Benchmark for TbRuAsO (P4/nmm)

Volume: calculated: r2SCAN 16.4 Å³/atom | measured: 16.35 Å³/atom (295 K, diffraction)